Calculations on a 2D form of HfZrS2Se2 (strained +2% along both in-plane axes) with PBE yield an E_strain of 8.049 meV atom⁻¹ and an average in-plane stress σ_2D (+ tensile, − compressive) of 1.592 N/m. Calculations on rhombohedral CuBiSbCl (R3m, no. 160) (pressurized to 1 GPa) with PBE yield a cell volume per atom of 30 A^3/atom. With r2SCAN, we obtain for rhombohedral Co2PdNi2 (R-3m, no. 166) a net magnetization of 1.1 Bohr magnetons per atom. Calculations on ScGaN2 (R-3m) with PET-OMAD-S (machine-learned potential) yield a bulk modulus of 219 GPa. With PET-OMAD-S (machine-learned potential), we obtain for B2 PtAl (Pm-3m, no. 221) (+1.5% equibiaxial strain in (001)) a cell volume per atom of 14 A^3/atom. With PBE, we obtain for trigonal Mg3Cd2Zn3O8 (P3m1, no. 156) (uniaxially strained by -3% along [1-100]) a m_e* of 0.19 m_0. With LDA, we obtain for tetragonal Hf2Rh3Pt3B2 (P4mm, no. 99) (remark: doubtful: it includes the strain energy of another functional's geometry) a heat of formation of -0.6 eV atom⁻¹. Calculations on AgBiGe2P4 (I-4) (+2% biaxial strain in the (001) plane) with PBE yield a cell volume per atom of 24 A^3/atom. In the lab, Mg0.25Zn0.75O (alloy, wurtzite, P63mc) shows a band gap of 3.8 eV (film, 300 K, optical absorption). Calculations on orthorhombic MgZn3O4 (Amm2, no. 38) (uniaxially strained by -2% along [010]) with PW91 yield a theoretical band-gap energy of 1.3 eV. With PBE, we obtain for rhombohedral Nb7Co6 (R-3m, no. 166) (+4.5% (0001) biaxial strain, out-of-plane dimension fixed) an electronic DOS in a window of about ±0.4 eV centered on the Fermi energy of 1.230 states/eV per atom, an E_strain of 74.54 meV atom⁻¹ and an average in-plane stress (σ_xx + σ_yy)/2 (tensile > 0) of 17.23 GPa. With HSE06@PBE, we obtain for trigonal GeY2Sb2Te7 (P3m1, no. 156) (+3% equibiaxial strain in (0001)) a theoretical band-gap energy of 0.6 eV. Calculations on cubic Cs2TeBrF6 (Fm-3m, no. 225) (cell parameters taken from Cs2SeBrF6) with r2SCAN yield an electronic DOS in a window of about ±0.2 eV centered on the Fermi energy of 0.364 states/eV per atom. Calculations on monoclinic TiTa2NbC4 (C2/m, no. 12) with PBEsol yield an electronic DOS in a window of about ±0.2 eV centered on the Fermi energy of 0.322 states/eV per atom. Calculations on orthorhombic HgCdSSe (Pmm2, no. 25) with PBEsol yield a cell volume per atom of 27 A^3/atom. Calculations on orthorhombic CSi2O6 (C222, no. 21) with LDA (remark: without LO-TO splitting) yield a highest phonon wavenumber at q = 0 (without LO–TO splitting) of 1293 cm^-1. Calculations on trigonal AuTlAsCl (P3m1, no. 156) (pressurized to 2 GPa) with optB88-vdW yield an electronic DOS in a window of about ±0.2 eV centered on the Fermi energy of 0.622 states/eV per atom. With PBEsol, we obtain for TlAlSe2 (I4/mcm) (+2.25% biaxial strain in the (100) plane, other dimensions held) a ⟨d_NN⟩ of 2.637 angstrom, a minimum first-shell coordination distance d_min of Se of 2.437 angstrom and a longest Se–X distance (X = first-shell neighbor) of 2.437 angstrom. In experiments on PtSn (P63/mmc), the volume is 19.81 Å³/atom (diffraction). With PBE, we obtain for hexagonal PtSn a cell volume per atom of 21 A^3/atom. With r2SCAN, we obtain for Cd3SSeTe (P3m1) (+3% biaxial strain in the (0001) plane) a theoretical band-gap energy of 0.5 eV. Calculations on Zn3HgTe4 (R3m) with PBE yield a heat of formation of -0.4 eV atom⁻¹. Calculations on BaTi2HfO6 (P4/mmm) with PBEsol yield an electronic DOS in a window of about ±0.2 eV centered on the Fermi energy of 0.458 states/eV per atom. Calculations on monoclinic WTeMo2O12 (Cm, no. 8) (-1.5% equibiaxial strain in (001)) with PBE yield a theoretical direct band gap of 1.121 eV. With PBE, we obtain for monoclinic Cd6ZnSTe6 (Cm, no. 8) (+0.5% equibiaxial strain in (100)) a theoretical band-gap energy of 0.7 eV. In the lab, SiO2 (amorphous, fused silica) shows a band gap of 9.0 eV (298 K). Calculations on fluorite-type SiO2 with PBE+rVV10L yield a theoretical band-gap energy of 2.0 eV. With PBE+D3(BJ), we obtain for monoclinic Nb3MoS8 (Cm, no. 8) an electronic DOS in a window of about ±0.4 eV centered on the Fermi energy of 0.514 states/eV per atom. With PBEsol, we obtain for Ga2S2Te (I41md) (-3.6% biaxial strain in the (001) plane) a perpendicular strain ε_⊥ along the (001) normal of 1.960 %. With r2SCAN+rVV10, we obtain for tetradymite-type Sb2SeTe2 (+3% equibiaxial strain in (0001)) an E_strain of 13.36 meV atom⁻¹ and an average in-plane stress (σ_xx + σ_yy)/2 (tensile > 0) of 2.239 GPa. With LDA, we obtain for trigonal ZrTe2 (P-3m1, no. 164) (remark: without LO-TO splitting) a highest phonon wavenumber at q = 0 (without LO–TO splitting) of 223 cm^-1. In the lab, Li2ZrO3 (C2/c) shows a = 5.427, b = 9.031, c = 5.423 Å (powder X-ray diffraction, on the paper's own axes). In the lab, unstrained Li2ZrO3 (C2/c) shows a density of 4150 kg/m³ (298 K, theoretical density). With PBE, we obtain for monoclinic Li2ZrO3 (C2/c) (-1.5% biaxial strain in the (001) plane) a unit-cell parameter a of 5.364 angstrom, a cell length b of 8.941 angstrom, a c-axis lattice parameter of 5.451 angstrom, a mass density of 4.189 g/cm³, a ⟨d_NN⟩ of 2.075 angstrom and a minimum first-shell coordination distance d_min of Li of 2.053 angstrom. Calculations on wurtzite SiGe (P63mc) with PBE yield a bulk modulus of 75 GPa. With MACE-MPA-0 (machine-learned potential), we obtain for a 2D form of GeSSe (strained -1% along both in-plane axes) (remark: without LO-TO splitting) a highest phonon wavenumber at q = 0 (without LO–TO splitting) of 311 cm^-1. With HSE06@PBE, we obtain for orthorhombic Na2GeO3 (Cmc2_1, no. 36) (pressurized to 20 GPa) a theoretical direct band gap of 4.762 eV.